formula, space group, case, functional, remark, result, experiment
cubic perovskite strontium stannate, -, +1% uniaxial strain along [111], DFT-LDA, -, mean electron effective mass 0.17 electron masses, -
TiYTa₂O₈, "C2, No. 5", -, GGA-PBEsol, without LO-TO splitting, highest zone-center phonon frequency 785 cm⁻¹, -
nickel metavanadate, "P-1, No. 2", +2% uniaxial strain along [001], GGA-PBEsol, -, "largest spin moment on one atom 1.383 μB; energy relative to the unstrained cell 1.913 meV/atom; uniaxial stress, positive in tension 2.913 GPa", -
NaCuB₂Te₄, "I422, No. 97", -, PET-MAD-S 1.6 (machine-learned potential), -, volume 22 Å³ per atom, -
SrSnCSe, "R3m, No. 160", at 2 GPa, r²SCAN, doubtful, density of states within about 0.2 eV of the Fermi level 0.186 states/eV per atom, -
TaCu2, Fd-3m, -, PET-OMat-S (machine-learned potential), -, formation energy 0.1 eV per atom, -
diamond-cubic Si, Fd-3m, at 1.5 GPa, DFT-LDA, -, volume 19 Å³ per atom, "Si (Fd-3m) at ambient pressure: volume 20.02 Å³/atom (300 K, diffraction)"
beta-potassium bismuth sulfide, -, -, GGA-PBE, -, shear modulus (Hill average) 22.83 GPa; Young's modulus (Hill average) 57.07 GPa; elastic constant C11 75.09 GPa; elastic constant C12 20.51 GPa; elastic constant C13 22.98 GPa, -
ZrPtS₂Se₂, -, "two-dimensional structure, +4.5% uniaxial strain along a shortest lattice vector, other dimensions held", GGA-PBEsol, -, "hole mass (harmonic mean over directions) 0.646 m_e; energy relative to the unstrained cell 17.77 meV/atom; uniaxial stress, positive in tension 3.456 N/m", -
ordered Ga₀.₅Al₀.₅P₀.₅Sb₀.₅, "P3m1, No. 156", -, MACE-MPA-0 (machine-learned potential), -, elastic constant C44 29.30 GPa; Poisson's ratio (Hill average) 0.305; Vickers hardness (empirical estimate) 4.663 GPa; longitudinal speed of sound in a polycrystal 5.157 km/s; transverse speed of sound in a polycrystal 2.732 km/s; elastic Debye temperature 310.8 K, -
Co₄NiSi₁₀, "C2/m, No. 12", "+1.6% uniaxial strain along [001], other dimensions held", GFN1-xTB (tight binding), -, "energy relative to the unstrained cell 2.160 meV/atom; uniaxial stress, positive in tension 2.800 GPa", -
Na₃Li₃Cl₄I₂, "P2/m, No. 10", -, HSE06@PBE, -, calculated smallest direct gap 3.969 eV, -
platinum disulfide, -, two-dimensional structure, GGA-PBE, -, ionization potential 6.4 eV, -
BaSrZr2O6, P4/mmm, +1.6% uniaxial strain along [100], rigid-ion Morse (force field), -, "energy relative to the unstrained cell 3.917 meV/atom; uniaxial stress, positive in tension 5.220 GPa", -
HfPt2Se6, P-3m1, -, rSCAN, -, density of states within about 0.2 eV of the Fermi level 0.102 states/eV per atom, -
Ru₃CN₂, "Amm2, No. 38", on the lattice of Ta3CN2, r²SCAN, -, density of states within about 0.2 eV of the Fermi level 0.686 states/eV per atom, -
Ga₃BIn, "Pm-3m, No. 221", -, MACE-MPA-0 (machine-learned potential), without LO-TO splitting, highest zone-center phonon frequency 344 cm⁻¹, -
Co₃Au₃Sn₂, "P-6m2, No. 187", +3% biaxial strain in the (0001) plane, PW91, -, net magnetic moment 0.4 μB per atom, -
ordered Ge₁.₅Si₁.₅N₄, "C2, No. 5", -, GGA-PBEsol, -, lattice constant a 9.367 Å; lattice constant b 6.639 Å; lattice constant c 6.577 Å; density 4.711 g/cm³; mean distance to the nearest neighbour 1.763 Å; β of the conventional cell 134.5 °, -
ordered Ga₀.₅Al₀.₅Sb, "P3m1, No. 156", -4.5% biaxial strain in the (11-20) plane, DFT-LDA, without LO-TO splitting, highest zone-center phonon frequency 351 cm⁻¹, -
SnSb₂Te₄, -, "two-dimensional structure, +6% uniaxial strain in its plane, at right angles to a shortest lattice vector, other dimensions held", PBE0@PBE, -, electron affinity 4.4 eV, -
ordered Hg₀.₂₅Cd₀.₇₅S₀.₇₅Te₀.₂₅, "Cm, No. 8", -, SevenNet-l3i5 (machine-learned potential), -, shear modulus (Hill average) 13.40 GPa; Young's modulus (Hill average) 36.69 GPa, -
ThRh₂, "P6₃/mmc, No. 194", at 1.5 GPa, GGA-PBEsol, without LO-TO splitting, highest zone-center phonon frequency 158 cm⁻¹, -
Lu2ScAlO6, I4/m, -, GGA-PBE, doubtful, hole mass (harmonic mean over directions) 1.087 m_e, -